## Ir2 Sr1 (Fd-3m)
PBEsol results
Hill-averaged Poisson ratio: 0.343
longitudinal sound speed in the polycrystalline material: 4.171 km s⁻¹
polycrystalline transverse sound velocity: 2.038 km s⁻¹
elastic Debye temperature θD: 257.3 K
lab value: Debye temperature 214 K (cubic Laves phase C15 (MgCu2 type), ceramic, calorimetric, specific heat)

## Be1 S1 (F-43m), using the BeSe cell parameters
PBEsol results
⟨dNN⟩: 2.219 Å
average distance from the S site to its 4 nearest neighbors: 2.219 Å

## zinc-blende GaP (F-43m), 1.5 GPa
r2SCAN results
electron effective mass: 0.32 m₀
lab value: GaP (F-43m): electron mass 0.25 m_e (n-type, cyclotron mass, B along [100], pulsed-field cyclotron resonance)

## C1 N2 Ti2 V1 (I4/mmm)
PBEsol results
bulk resistivity at room temperature: 24.7 uOhm cm